{"compound": "KTaO3", "space_group": "C2/c", "system": "(110) surface, 7.8 Å film", "method": "HSE06 hybrid DFT", "avg. NN distance rNN [Å]": 2.021, "height difference between the highest and lowest nuclei in the film [Å]": 7.184, "minimum interatomic distance [Å]": 1.771}
{"compound": "AlPS4", "space_group": "C2/m", "method": "HSE06+D3", "average volume per atom [Å³ per atom]": 20.9, "experiment": "AlPS4 (P222): volume = 23.99 Å³/atom (diffraction)"}
{"compound": "YSc7N8", "space_group": "#123", "system": "carbon on the nitrogen site (C_N) (site 3 of 5), C doping level: 6.25%", "method": "r2SCAN meta-GGA", "lattice parameter along the a axis [Å]": 3.229, "c [Å]": 18.32, "mean distance between the dopant and its 6 nearest neighbours [Å]": 2.322, "relative change in volume per atom [%]": 0.814}
{"compound": "VRu2Zn", "space_group": "#225", "system": "neutral zinc vacancy (Vac_Zn), supercell size: 32 atoms", "method": "r²SCAN+SOC", "electronic density of states near the Fermi level (within about 0.4 eV) [states/eV per atom]": 0.889}